| Formula | Space group | Case | Functional | Remark | Highest phonon wavenumber at q = 0 (without LO–TO splitting) [cm⁻¹] | lab value |
|---|---|---|---|---|---|---|
| ordered CoGa0.75Al0.25 | R-3m | - | GGA-PBEsol | without LO-TO splitting | 337 | - |
| α-As | - | +2.4% biaxial strain in the (0001) plane | PET-OMat-S+D3(BJ) (machine-learned potential) | without LO-TO splitting | 244 | As (R-3m): highest zone-centre phonon 256 cm⁻¹ (at room temperature, by Raman spectroscopy, on a single crystal) |
| NbVO5 | P4/nmm | - | PET-OMAD-S (machine-learned potential) | without LO-TO splitting | 964 | - |
| Rh7In | Fm-3m | - | GGA-PBEsol | without LO-TO splitting | 261 | - |
| MgSbAlTe4 | I-4 | - | PET-OMAD-S (machine-learned potential) | without LO-TO splitting | 307 | - |
| LaSc3As4Se4 | Pm | - | MACE-MPA-0 (machine-learned potential) | without LO-TO splitting | 229 | - |
| MoCu3Se4 | P-43m | - | PET-OMat-S (machine-learned potential) | without LO-TO splitting | 287 | - |
| Fe5Sn | P4/mmm | - | PET-OMat-S (machine-learned potential) | without LO-TO splitting | 271 | - |